Simulation summary

Formula  Space group  Theory  Remark  V/N [Å³ per atom]  experimental value
Ba2NH  P-3m1  PET-OMAD-S (machine-learned potential)  -  22  Ba2NH (R-3m): volume 23.97 Å³/atom (293 K, diffraction)
Fe3Co2Ni7  C2  DFT (PBEsol)  -  11  -
magnesium lanthanum rhodium silicide MgLaRhSi2  I-4m2  r2SCAN meta-GGA  -  19  -
calcium copper platinum germanide CaCuPtGe2  I-4m2  DFT (PBEsol)  -  18  -
YScSe2O6F2  Pm  DFT (PBEsol)  -  15  -
In3GaP2Sb2  R3m  r2SCAN+D3(BJ)-ATM  -  28  -
Ta2Ti2Cu3 intermetallic  P3m1  r2SCAN meta-GGA  -  15  -
Pt2Cu intermetallic  I4/mmm  DFT (PBEsol)  -  14  -
MgHgZn2TeSe3  Cm  DFT (PBEsol)  -  26  -
iron rhodium sulfide FeRh2S4  Fd-3m  MACE-MPA-0 (machine-learned potential)  -  16  -
FePd3Pt intermetallic  Cm  DFT (PBEsol)  -  14  -
In2GeSTe2  P3m1  PET-OMAD-S (machine-learned potential)  -  25  -
Sr5SSe4  I4/mmm  HSE06 hybrid DFT  -  30  -
Ag2GeSeTe2  Cmc2_1  DFT (PBEsol)  -  28  -
calcium scandium oxide CaSc2O4  Cmcm  SevenNet-0 (machine-learned potential)  -  12  CaSc2O4 (Pnma): volume 12.20 Å³/atom (diffraction)
HfPt8 intermetallic  C2/m  DFT (PBEsol)  -  15  -
Pb3GeO8  P2  r2SCAN meta-GGA  -  13  -
Sb4Te3SeBr4  P3m1  MACE-MPA-0+D3(BJ) (machine-learned potential)  -  33  -
Ta5Pd  Cmmm  SevenNet-l3i5 (machine-learned potential)  -  18  -
barium niobium nitride Ba2NbN3  C2/c  r2SCAN meta-GGA  -  20  -
VCr intermetallic  Imma  DFT (PBEsol)  -  12  -
B1 CdO  -  DFT (PBEsol)  -  13  volume 12.95 Å³/atom (diffraction)
copper cadmium tin sulfide Cu2CdSnS4  C2  PET-MAD-S 1.6 (machine-learned potential)  -  21  -
RhAl2  Fm-3m  MACE-MPA-0 (machine-learned potential)  -  17  -
cesium gallium bismuth hydride CsGaBiH  P3m1  MACE-MPA-0 (machine-learned potential)  -  30  -
lanthanum indium telluride La4InTe3  I4/mmm  DFT (PBEsol)  -  33  -
La12Ag2AuZn6Al3  C2/m  PET-OMAD-S (machine-learned potential)  doubtful: this method may have relaxed the cell to another structure than the given one  25  -
tantalum niobium selenide Ta3NbSe8  P-3m1  DFT-LDA  -  20  -
cesium potassium telluride CsKTe3  Cmc2_1  vdW-DF-cx  -  41  -
MgAg2Cu intermetallic  Fm-3m  r2SCAN meta-GGA  -  16  -
hafnium iridium arsenide Hf4IrAs  P4/mcc  PET-OMat-S (machine-learned potential)  -  20  -
YRhTe  F-43m  HSE06 hybrid DFT  -  23  -